Computed values

r²SCAN run on MgPb₃Se₄ [Pm-3m] finished: energy of formation = -0.78 eV per atom
AM05 run on Hf₂NbCN₂ [I4mm] (remark: doubtful: it includes the strain energy of another functional's geometry) finished: energy of formation = -1.51 eV per atom
MACE-MPA-0 (machine-learned potential) run on L12 hafnium trialuminide finished: energy of formation = -0.38 eV per atom [experimental value: HfAl3 (I4/mmm): formation enthalpy -148 kJ/mol, or -0.3835 eV/atom (powder, 300 K, high-temperature direct drop calorimetry)]
GGA-PBEsol run on Sc₂ZnCd [Fm-3m] finished: energy of formation = -0.33 eV per atom
GGA-PBE run on Hf₃Ge [Pm-3n] finished: energy of formation = -0.22 eV per atom
GGA-PBEsol run on PbCdSe₂ [R-3m] finished: energy of formation = -0.50 eV per atom
rSCAN run on zinc-blende cadmium selenide finished: energy of formation = -0.75 eV per atom [experimental value: CdSe (α, P63mc): formation enthalpy -136.4 kJ/mol (298.15 K, emf)]
PET-MAD-S 1.6 (machine-learned potential) run on HfTiC [R3m] finished: energy of formation = -0.73 eV per atom
LDA run on Hf₄SiGe₃S₄ [I-42m] finished: energy of formation = -1.28 eV per atom
SCAN run on ZrTiGe [R3m] (remark: doubtful: it includes the strain energy of another functional's geometry) finished: energy of formation = -0.30 eV per atom
GGA-PBEsol run on ZrNb₂C₃ [P-3m1] finished: energy of formation = -0.75 eV per atom
PET-OMAD-S (machine-learned potential) run on CaPd₂P₂ [I4/mmm] finished: energy of formation = -0.92 eV per atom